crystal	space group	system	functional	remark	result	expt.
rhombohedral BaTiO3	R3m	pressurized to 4 GPa	GW (G0W0@PBE)	-	calculated energy band gap 4.0 eV	BaTiO3 (tetragonal, P4mm) at ambient pressure: band gap 3.3 eV
Ta3Nb2VN6	P-6	under uniaxial strain of -0.5% in the [0001] direction	PET-OMAD-S (machine-learned potential)	-	strain energy 0.490 meV atom⁻¹; uniaxial tensile stress (negative in compression) -2.809 GPa	-
NaH	Fm-3m	ε_biax = +0.5% in the (001) plane	SCAN	-	atomic volume 14 Å^3/atom	unstrained NaH (Fm-3m): volume 14.53 Å³/atom (diffraction)
GeZrO4	P21/m	under uniaxial strain of -1% in the [010] direction	PBE	-	calculated Eg^dir 3.815 eV	-
GaAlPAs	Pmm2	-0.8% uniaxial strain along [010]	PBEsol	-	a-axis length 3.934 angstrom; cell parameter along the b axis 3.904 angstrom; c 5.579 angstrom; crystal density 3.926 g/cc; mean NN distance 2.390 angstrom; shortest center-to-vertex distance in the P coordination polyhedron 2.374 angstrom	-
LuCuBiI	P3m1	-	mBJ	doubtful: the gap is so narrow that the bands may be inverted	hole conductivity effective mass (directional harmonic mean) 0.353 m₀	-
ordered ZnSe0.5Te0.5	R3m	ε_biax = +1.5% in the (0001) plane	PBEsol	without LO-TO splitting	highest phonon wavenumber at q = 0 (without LO–TO splitting) 210 cm-1	-
Ti3Hf2C2N3	I4/mmm	+0.8% biaxial strain in the (001) plane	PBE	-	a-axis length 3.180 angstrom; c 21.82 angstrom; crystal density 8.528 g/cc; mean NN distance 2.123 angstrom; shortest center-to-vertex distance in the C coordination polyhedron 2.153 angstrom; longest center-to-vertex distance in the C coordination polyhedron 2.377 angstrom	-
ordered SnS1.5Se0.5	P3m1	-	rev-vdW-DF2	-	crystal density 4.795 g/cc; mean NN distance 2.625 angstrom; a-axis length 3.731 angstrom; c 11.85 angstrom; ⟨dNN⟩ (Sn site, 6-fold coordination) 2.633 angstrom	-
FeNiSi2O6	R-3	-1% biaxial strain in the (0001) plane	MACE-MPA-0 (machine-learned potential)	-	strain energy 1.964 meV atom⁻¹; average in-plane stress (tensile positive) -2.899 GPa	-
Y2O3	P-421c	ε_biax = +0.8% in the (110) plane	TPSS	-	electron effective mass m* 0.51 m₀	-
InH2F	P4/mmm	under uniaxial strain of +0.75% in the [001] direction	LDA	-	atomic volume 15 Å^3/atom	-
HfZrN2	P4/mmm	at 9 GPa	SevenNet-0 (machine-learned potential)	-	lowest optical-branch frequency at the BZ center (negative for an imaginary mode) 25.35 cm-1	-
GeSiO4	P321	at 9 GPa	SevenNet-l3i5 (machine-learned potential)	-	atomic volume 15 Å^3/atom	-
ordered K1.5Na1.5Bi	P-6m2	-	PET-OMat-S (machine-learned potential)	without LO-TO splitting	highest phonon wavenumber at q = 0 (without LO–TO splitting) 145 cm-1	-
CuZn6O7	R3m	-	PBEsol	-	crystal density 5.767 g/cc; mean NN distance 1.960 angstrom; a-axis length 3.211 angstrom; c 54.94 angstrom; ⟨dNN⟩ (Cu site, 4-fold coordination) 1.954 angstrom	-